formula & space group & expt. & functional & volume [Å³/atom] \\
\hline
BaAgP3O9 & P-6c2 & BaAgP3O9 (P212121): volume = 14.38 Å³/atom (diffraction) & r2SCAN+rVV10 & 15.3 \\
Cd2K & #227 & - & PBEsol & 28.3 \\